[r²SCAN] HfTa2 (I4/mmm): theoretical VBM–CBM gap = 0.00 eV
[HSE] rocksalt HgTe: theoretical VBM–CBM gap = 0.00 eV; vs expt.: HgTe (F-43m): band gap 0 eV (a semimetal, at an unstated temperature)